With r²SCAN+rVV10, we obtain for TaTi2Se6 (C2/m) a mass density of 6.259 g/cm^3, an avg. NN distance r_NN of 2.554 Å, a lattice constant a of 18.34 Å, a length of lattice vector b of 3.527 Å, a c-axis length of 6.155 Å and a β (conventional cell) of 90.06 °.
With revPBE, we obtain for Cr2VWMn4 (R-3m) ((0001) biaxial strain, ε = +2.25%) a density of states N(E) averaged over approximately E_F ± 0.2 eV of 1.365 states/eV per atom.
Calculations on Ba3PbTa2O9 (P63/mmc) with HSE06@PBE yield a calculated minimum direct energy gap of 4.335 eV.
With DFT-PBE, we obtain for Hg2STe (P3m1) a bulk modulus of 41 GPa.
With DFT-PBE, we obtain for Pt5Ni3 (Cmm2) a mean atomic volume of 14.1 Å³/atom.
With MACE-MPA-0 (machine-learned potential), we obtain for HfPbSi2O8 (I-4m2) a bulk modulus of 182 GPa.
With DFT-PBEsol, we obtain for cubic perovskite monostrontium ruthenate a mean atomic volume of 11.9 Å³/atom. When SrRuO3 (Pnma) is measured, the volume is 12.08 Å³/atom (diffraction).
Calculations on W3GeV5 (Fmm2) with WC yield a density of states N(E) averaged over approximately E_F ± 0.2 eV of 1.034 states/eV per atom.
Calculations on 3C-barium ruthenium trioxide (uniaxially strained by +1% along [111]) with DFT-PBE (remark: doubtful) yield a density of states N(E) averaged over approximately E_F ± 0.2 eV of 0.531 states/eV per atom and a largest local spin magnetic moment μ_spin of 1.114 Bohr magnetons.
Calculations on NbSTe (P-6m2) (in the unit cell of TiSTe) with rVV10 (remark: without LO-TO splitting) yield a highest phonon wavenumber at q = 0 (without LO–TO splitting) of 350 cm⁻¹.
With PET-OMat-S (machine-learned potential), we obtain for In4AsSb3 (P-43m) a lowest q = 0 optical phonon frequency ν_opt (minus sign if imaginary) of 34.68 cm⁻¹.
With PET-OMat-S (machine-learned potential), we obtain for RuBiFe2O6 (R3) (remark: not the ground state) a lowest q = 0 optical phonon frequency ν_opt (minus sign if imaginary) of 99.17 cm⁻¹.
With r²SCAN+rVV10, we obtain for TaVSe5 (Pm) a hole effective mass (harmonic mean over directions) of 1.275 mₑ.
Calculations on CoCuSi2As2 (R3m) with SevenNet-l3i5 (machine-learned potential) yield a C44 of 13.98 GPa.
With MACE-MPA-0 (machine-learned potential), we obtain for CaCoOS (Cmcm) (remark: without LO-TO splitting) a highest phonon wavenumber at q = 0 (without LO–TO splitting) of 338 cm⁻¹.
With DFT (LDA), we obtain for GaAl3P2As2 (Pm) (+2.4% uniaxial strain along [001], other dimensions held) a hole effective mass (harmonic mean over directions) of 0.234 mₑ.
With DFT-PBEsol, we obtain for TaNbMo2 (P2/m) a S-wave velocity of the polycrystalline material of 2.604 km s⁻¹ and an elastic-constant Debye temperature T_D of 343.5 K.
Calculations on Ti3Ir3GeSi2 (P-62m) with RPBE yield a density of states N(E) averaged over approximately E_F ± 0.2 eV of 0.658 states/eV per atom.
Calculations on InAlPAs (R3m) ((0001) biaxial strain, ε = +3%) with DFT-PBEsol yield a strain energy of 18.25 meV atom⁻¹ and an average in-plane normal stress (+ tensile, − compressive) of 3.887 GPa.
With DFT-PBEsol, we obtain for lead(II) sulfite (P2_1/m) ((010) biaxial strain, ε = +1.5%) a mean atomic volume of 14.7 Å³/atom. In experiments on unstrained PbSO3 (P21/m), the volume is 14.77 Å³/atom (diffraction).
Calculations on GeSiO4 (C2) (uniaxially strained by +1.2% along [100]) with SevenNet-l3i5 (machine-learned potential) yield a strain energy of 0.413 meV atom⁻¹ and an axial stress under uniaxial loading (tensile positive) of 0.701 GPa.
Calculations on Ta5NbV2C8 (P2/m) with DFT-r2SCAN yield a calculated energy band gap of 0.00 eV.
Calculations on lead zirconium oxide (P4mm) (in the unit cell of PbTiO3) with DFT-HSE06 yield a calculated minimum direct energy gap of 3.537 eV.
Calculations on GeSi2O6 (C2) ((001) biaxial strain, ε = +1%) with DFT-PBEsol yield a calculated minimum direct energy gap of 4.831 eV.
With DFT (LDA), we obtain for CaHfO2F2 (R3m) a mean atomic volume of 11.6 Å³/atom.
Calculations on RbF (Fm-3m) with DFT (LDA) yield a mass density of 4.257 g/cm^3, an avg. NN distance r_NN of 2.731 Å, a lattice constant a of 5.462 Å and a Rb-site bond length averaged over the 6 nearest neighbours of 2.731 Å. When it is measured, the density is 3.74 g/cm³ (rock-salt) and a = 5.64 Å (cF8).
With vdW-DF-cx, we obtain for TaMoAs2Cl2 (Cm) (uniaxially strained by +2.4% along [001]) a density of states N(E) averaged over approximately E_F ± 0.2 eV of 0.492 states/eV per atom.
Calculations on copper antimony disulphide (R-3m) with PBEsol+SOC yield an E_form of -0.15 eV per atom. In the lab, CuSbS2 (Pnma) shows a formation enthalpy of -126.9 kJ/mol (powder, 298 K, EMF with a Cu+ solid electrolyte).
With GW (G0W0 from PBE), we obtain for NaMgHBr2 (Pmmm) (2 GPa) a calculated energy band gap of 5.83 eV.
With CHGNet 0.3.0 (machine-learned potential), we obtain for chalcopyrite zinc germanium diarsenide (uniaxially strained by -1% along [001]) (remark: without LO-TO splitting) a highest phonon wavenumber at q = 0 (without LO–TO splitting) of 174 cm⁻¹. In the lab, unstrained ZnGeAs2 (I-42d) shows a highest zone-centre phonon of 276 cm⁻¹ (room-temperature micro-Raman).
Calculations on SnCdSSe (Pmm2) with DFT-PBE yield a calculated energy band gap of 0.43 eV.
Calculations on CoNi2CuAl4 (Pmmm) (uniaxially strained by -1.5% along [001]) with DFT-PBEsol yield a maximum distance from Co to its first-shell neighbors of 2.475 Å.